Within r²SCAN+rVV10, h-BC3 (P63/mmc) is found to have a magnetic moment of 0.00 μB/atom.

KGaGe (P63/mmc) was studied in r²SCAN+rVV10, where its volume equals 27.4 Å³/atom.

Within r²SCAN+rVV10, K3LiTi4O10 (Cm) is found to have a density of 3.31 g/cm³ and a cohesive energy of 5.89 eV/atom.

Within r²SCAN, KTcO(PO4) (C2/c) is found to have a density of 4.11 g/cm³ and a cohesive energy of 5.21 eV/atom.

Be(BF4)F (Cmc21) was studied in r²SCAN, where its formation energy equals -3.20 eV/atom.

CrS (Pbcm) was studied in PBE, where its largest atomic moment equals 2.95 μB, its magnetisation equals 0.00 T, its size of the spin polarisation at Fermi level equals 0.0 % and its lead of parallel spins over the best other order equals -110 meV per magnetic atom. When CrS (monoclinic, C2/c) is measured, the ordered moment is 3.4 μB (for Cr, neutron diffraction).

Within r²SCAN+rVV10, CdP8Te (Pc) is found to have a bulk modulus of 28 GPa.

Ca2RuRhIn2 (P21/m) (spin-unpolarized) was studied in r²SCAN, where its volume equals 21.9 Å³/atom.

Within HSE06+D3, LuI3 (R-3) is found to have a volume of 38.5 Å³/atom.

Zr2Ir (I4/mcm) was studied in r²SCAN, where its shear modulus equals 34 GPa and its Young's modulus equals 93 GPa.

Within r²SCAN, B2 GdRh is found to have a volume of 20.5 Å³/atom. In experiments on it, the volume is 20.27 Å³/atom (diffraction).

Ca2Tb3GeSi2 (Cmcm) was studied in r²SCAN, where its formation energy equals -0.73 eV/atom.

BaTiFeAs2 (P42/mmc) was studied in r²SCAN, where its density equals 5.80 g/cm³, its energy above competing phases equals 12 meV/atom, its cohesive energy equals 4.38 eV/atom and its states at Fermi level equals 0.37 per eV per atom.

Within r²SCAN, Cs2ThI3Cl3 (P21) is found to have a volume of 45.1 Å³/atom.

Within r²SCAN, KFe2P2 (I4/mmm) (spin-unpolarized) is found to have a volume of 17.9 Å³/atom.

Ta7N9 (P-6) was studied in PBE, where its magnetic moment equals 0.00 μB/atom.

Within r²SCAN, EuOs4Si2P2 (I4/mmm) is found to have a density of 12.86 g/cm³, an energy above competing phases of 89 meV/atom, a cohesive energy of 6.16 eV/atom and a states at Fermi level of 0.56 per eV per atom.

gamma-Fe2WO6 was studied in r²SCAN+U, where its largest atomic moment equals 3.96 μB, its magnetisation equals 0.00 T and its lead of parallel spins over the best other order equals -97 meV per magnetic atom.

Within r²SCAN, Mo4Co2N (Fd-3m) is found to have a formation energy of -0.12 eV/atom.

Within the learned potential PET-MAD, at its own relaxed structure and not DFT's, CuPtTe2Cl (P3m1) is found to have a volume in a learned potential, at its own relaxed structure of 24.87 Å³ per atom, a formation energy in a learned potential, at its own relaxed structures of -0.506 eV per atom and an energy above rivals in a learned potential, at its own relaxed structures of 4 meV per atom.

Within r²SCAN, K3MnS4 (I-43m) is found to have a largest atomic moment of 1.89 μB, a magnetisation of 0.00 T and a lead of parallel spins over the best other order of -10 meV per magnetic atom.

Within HSE06, SrMg2Si2O7 (Cmcm) is found to have a theoretical least direct gap of 6.21 eV, a density of 3.13 g/cm³ and an energy above competing phases of 15 meV/atom.

Li2VBeH6 (P-1) was studied in r²SCAN, where its density equals 1.55 g/cm³ and its cohesive energy equals 2.87 eV/atom.

Within a fit to the RPA's screening (on r²SCAN's bands), Cs2CaThO4 (Pnnm) is found to have an inverse range of the screening of 1.34 Å⁻¹.